Formula & Symmetry & System & Theory & Result & experiment \\
\hline
MgO (magnesia) & - & (110) face, film thickness 8.8 Å & PW91 & calculated E_g 2.1 eV & bulk MgO (Fm-3m): band gap = 7.8 eV \\
InN (indium(III) nitride) & - & (10-10) slab, thickness ~12 Å, Ga replacing the outermost In atoms & DFT (PBEsol) & ⟨d_NN⟩ 2.033 Å; height difference Δz between the highest and lowest atoms 9.717 Å; nearest-neighbour separation between a substitutional atom and the host film 1.823 Å & - \\
zinc-blende HfC & F-43m & (110) surface, 7.1 Å film & DFT (PBE) & E_surf 2.0 J/m² & HfC (phase not stated): mean surface energy = 2.13 J/m² (1723 K, multiphase equilibrium) \\
Au & - & (311) film, about 12 Å thick, with Al for the outermost Au & DFT (PBE) & vacuum work function 4.6 eV & - \\